Computed values

Ag2SrTe2 in P-3m1, no. 164 was studied in DFT-HSE06, where its CBM effective mass equals 0.14 m₀. CN2OS2 in P212121 (at 2 GPa) was studied in HSE06+D3(BJ), where its mean atomic volume equals 15.5 Å^3/atom. Within DFT-r2SCAN, γ'-CMo in P6_3/mmc, no. 194 (external pressure of 12 GPa) is found to have a density of states within about 0.2 eV of the Fermi energy of 0.325 states/eV per atom. alpha-quartz SiO2 in P3221 was studied in M06, where its theoretical min. direct gap equals 8.582 eV. Measurements on SiO2 (P42/mnm) find an optical gap of 8.75 eV (single crystal, 290 K, optical absorption threshold).